{"formula": "monoclinic TiSi₂O₆", "sg": "C2, No. 5", "case": "under biaxial strain of -2.4% in the (001) plane, other dimensions fixed", "xc": "DFT-PBEsol", "average distance from each atom to its closest neighbor [Å]": 1.653, "shortest Ti–neighbor distance in the first coordination shell [Å]": 1.804, "maximum first-shell bond length around titanium [Å]": 1.809}
{"formula": "hexagonal ordered InSe₀.₅S₀.₅", "sg": "P6̄m2, No. 187", "case": "+1.6% biaxial strain parallel to (0001)", "xc": "SevenNet-l3i5+D3(BJ) (machine-learned potential)", "E_strain [meV per atom]": 3.988, "average in-plane normal stress (+ tensile, − compressive) [GPa]": 1.390}
{"formula": "tetragonal RuCoNiSi₆", "sg": "I4mm, No. 107", "case": "under 4.5 GPa pressure", "xc": "DFT (LDA)", "D(E) averaged from about 0.2 eV below to about 0.2 eV above E_F [states/eV per atom]": 0.358}
{"formula": "NdFeNi4", "sg": "P-6m2", "case": "at 8 GPa", "xc": "DFT-PBEsol", "relative volume variation [%]": -4.748}
{"formula": "K3MoBr6", "sg": "Fm-3m", "xc": "DFT-r2SCAN", "length of lattice vector a [Å]": 11.29, "density [g/cm³]": 3.195, "average distance from each atom to its closest neighbor [Å]": 2.920}
{"formula": "CrCoCl6", "sg": "R3", "xc": "rev-vdW-DF2", "largest atomic spin magnetic moment [μB]": 2.766}
{"formula": "zeta′-Au₅Sn", "xc": "DFT-PBEsol", "density [g/cm³]": 17.09, "average distance from each atom to its closest neighbor [Å]": 2.894, "length of lattice vector a [Å]": 5.067, "lattice parameter c [Å]": 14.46, "average distance from the Sn site to its 12 nearest neighbors [Å]": 2.939, "expt.": "density = 17.08 g/cm³ (ζ', hcp), a = 5.092, c = 14.333 Å (diffraction)"}
{"formula": "trigonal ordered ZnS₀.₅Se₀.₅", "sg": "P3m1, No. 156", "case": "under 1 GPa pressure", "xc": "DFT-PBE", "relative volume variation [%]": -1.542}
{"formula": "MgSiSb2", "sg": "Pna21", "xc": "DFT-PBE", "formation energy per atom [eV per atom]": 0.0}
{"formula": "monoclinic Ti₄Nb₂C₃N₃", "sg": "Pm, No. 6", "xc": "DFT-r2SCAN", "calculated band gap [eV]": 0.0}
{"formula": "tetragonal BaYAu₂O₅", "sg": "P4/mmm, No. 123", "xc": "MACE-MPA-0 (machine-learned potential)", "elastic modulus C44 [GPa]": 10.61, "ν (Hill average)": 0.371, "speed of sound (longitudinal, polycrystalline) [km/s]": 3.904, "speed of sound (shear waves, polycrystal) [km/s]": 1.768, "Debye temperature from elastic wave velocities [K]": 238.3}
{"formula": "tetragonal RbTi₂CP", "sg": "P4mm, No. 99", "xc": "DFT-PBEsol", "average volume per atom [A^3/atom]": 23}
{"formula": "InAl3O6", "sg": "Cm", "case": "on the lattice of GaAl3O6", "xc": "DFT-PBEsol", "remark": "doubtful", "hole conductivity effective mass (directional harmonic mean) [m_e]": 0.988}
{"formula": "monoclinic Sc₂AlGa₃P₆", "sg": "Cm, No. 8", "case": "under 1.5 GPa pressure", "xc": "PET-MAD-S 1.6 (machine-learned potential)", "average volume per atom [A^3/atom]": 18}
{"formula": "C", "sg": "Fd-3m", "case": "at 1.5 GPa", "xc": "GW (G₀W₀@PBE)", "calculated band gap [eV]": 5.6, "expt.": "C (diamond, Fd-3m) at ambient pressure: band gap = 5.4 eV (0 K)"}
{"formula": "rhombohedral Fe₃Co₄", "sg": "R3̄m, No. 166", "xc": "DFT-PBE", "D(E) averaged from about 0.2 eV below to about 0.2 eV above E_F [states/eV per atom]": 1.557}